CSi₃ (R3m, rhombohedral) | MEAM (force field) | atomic volume 15 Å³ per atom
rocksalt sodium bromide (Fm-3m, cubic) | PET-OMAD-S (machine-learned potential) | atomic volume 26 Å³ per atom; vs experiment: volume = 26.64 Å³/atom (diffraction)